DFT results

Crystal & Space group & Case & experimental value & Method & V/N [Å^3/atom] \\
\hline
FeCo & Pm$\bar{3}$m & ε_[111] = -1%, uniaxial & unstrained FeCo (Pm-3m): volume = 11.66 Å³/atom (diffraction) & LDA & 10.6 \\
PNbSb2O10 & Pm & - & - & PBEsol & 13.9 \\